Simulation summary

monoclinic Ge1 O5 W1 (Cm) / DFT (PBEsol) / mass per unit volume 6.877 g/cm^3 / average nearest-neighbor distance 1.839 Å / unit cell dimension a 12.23 Å / length of lattice vector b 6.998 Å / cell parameter along the c axis 6.769 Å / β (conventional cell) 122.7 degrees
η2-AlCu / SevenNet-0 (machine-learned potential) / cell volume per atom 14.0 A^3/atom [lab value: volume 14.03 Å³/atom (diffraction)]
MoGeSi (I4mm), (110) surface, 11.4 Å film / DFT (PBE) / work function Φ 4.30 eV
MgGeN2 (P3m1), (11-20) surface, 9.7 Å film / HSE06@PBE / valence band maximum below the vacuum level 5.77 eV
Ga1 Sb1(110), t_film = 6.5 Å / r2SCAN meta-GGA / calculated band-gap energy 0.25 eV [lab value: bulk Ga1 Sb1 (sphalerite, F-43m): band gap 0.7 eV]
monoclinic Cu1 P2 (P21/c), Cu_i^0 defect, 24-site supercell, μ_P at the P-rich limit / PET-OMat-S+D3(BJ) (machine-learned potential) / ΔEf 1.77 eV
monoclinic Pt1 S1 Se1 (C2/m) / GFN1-xTB (tight binding) / density of states within about 0.4 eV of the Fermi energy 0.259 states/eV per atom
rhombohedral C1 Ge1 (R3m), V_Ge^0 defect (site 4 of 5), 30-site supercell, μ_Ge at the Ge-rich limit / DFT (PBEsol) / ΔEf 7.08 eV